## Ti2CN [R-3m]
PET-MAD-S 1.6 (machine-learned potential) results
volume: 9.9 Å³ per atom

## InAl3Ga2N6 [P1]
DFT-r2SCAN results
volume: 11.5 Å³ per atom

## CsKTe3 [Cmc21]
PET-OMat-S (machine-learned potential) results
volume: 44.1 Å³ per atom

## intermetallic Cu3Sn [P63/mmc, #194]
DFT-PBEsol results
volume: 13.9 Å³ per atom
measured: Cu3Sn (Cmcm): volume 14.27 Å³/atom (293 K, diffraction)

## hafnium titanium vanadium silicide (HfTi2VSi4) [Pmmm, #47]
DFT-PBEsol results
volume: 14.5 Å³ per atom

## alpha-Ge
PET-OMat-S (machine-learned potential) results
volume: 24.0 Å³ per atom
measured: volume 22.64 Å³/atom (298 K, diffraction)

## CsKSBr3I3 [R3m, #160]
DFT-PBEsol results
volume: 35.2 Å³ per atom

## titanium platinum silicide (TiPtSi2) [Pmn21, #31]
DFT-PBEsol results
volume: 14.2 Å³ per atom

## Al5GaAs2Sb4 [C2, #5]
DFT (LDA) results
remark: doubtful
volume: 26.2 Å³ per atom

## intermetallic PtPd2 [I4/mmm, #139]
DFT-PBEsol results
volume: 14.6 Å³ per atom

## Ga2AsSb [R3m]
DFT-PBEsol results
volume: 25.6 Å³ per atom

## Mg3Ag [Immm]
DFT-PBE results
volume: 20.4 Å³ per atom

## ordered Hf0.5Ti0.5Ge0.5Si1.5 [C2, #5]
r2SCAN+D3(BJ)-ATM results
volume: 15.3 Å³ per atom

## rubidium bismuth aluminum oxide (Rb2Bi2Al2O7) [P-3m1, #164]
DFT-PBE results
volume: 19.6 Å³ per atom

## intermetallic Co2Ni2Cu [Immm, #71]
DFT-PBEsol results
volume: 10.6 Å³ per atom

## alpha-quartz SiO2 [P3221]
SevenNet-0+D3(BJ) (machine-learned potential) results
volume: 12.6 Å³ per atom
measured: volume 12.54 Å³/atom (diffraction)